formula	space group	theory	computed band gap [eV]	experiment
PbTa2V2O11	Cm	DD-r2SCANH with spin-orbit coupling	4.80	band gap 2.24 eV (powder, UV-vis diffuse reflectance)
Sc6Ru7Al16	Fm-3m	DFT (r2SCAN)	0.00	-